DFT results

At the r2SCAN+rVV10 level, CsSiCl2F3 (R3) shows a V/N of 23.5 Å^3/atom.
According to r2SCAN+U, orthorhombic gadolinium nickelate has a V/N of 10.8 Å^3/atom.
According to r2SCAN+D4, germanium monoselenide (Pca21) has a V/N of 24.6 Å^3/atom. As measured, GeSe (Pnma) has a volume of 22.57 Å³/atom (diffraction).
According to DFT-r2SCAN, Cu18Au6InTe (Amm2) has a V/N of 14.3 Å^3/atom.
At the DFT-HSE06 level, cadmium metaborate (Pccn) shows a V/N of 10.4 Å^3/atom.
According to DFT-r2SCAN, AgNpO4 (P21/c) has a V/N of 13.8 Å^3/atom.
At the DFT-r2SCAN level, TiTa2Sn (P4/nmm) shows a V/N of 18.9 Å^3/atom.
According to DFT-r2SCAN, Sr2CaWO6 (P21/c) has a V/N of 13.9 Å^3/atom. When it is measured, the volume is 13.84 Å³/atom (293 K, diffraction).
At the DFT-r2SCAN level, MgFe2O4 (Imma) shows a V/N of 10.3 Å^3/atom. As measured, MgFe2O4 (P4122) has a volume of 9.98 Å³/atom (diffraction).
At the DFT-r2SCAN level, Tm3Ni6Zn2 (Im-3m) (spin polarisation off) shows a V/N of 15.2 Å^3/atom.
At the r2SCAN+U level, Sc10V4O25 (I-4) shows a V/N of 11.0 Å^3/atom.
According to DFT-r2SCAN, ordered Hf0.5Ti0.5O2 (Cmmm) has a V/N of 11.5 Å^3/atom.
According to r2SCAN+rVV10, CaMgAl2Te2S3 (P3m1) has a V/N of 25.4 Å^3/atom.
According to DFT-r2SCAN, Mg6Pd5HfBr36 (P321) has a V/N of 29.8 Å^3/atom.
At the DFT-r2SCAN level, Zr16Al4C13S7 (P3m1) shows a V/N of 14.7 Å^3/atom.
According to DFT-r2SCAN, Ti6ON2 (P-31m) has a V/N of 12.3 Å^3/atom.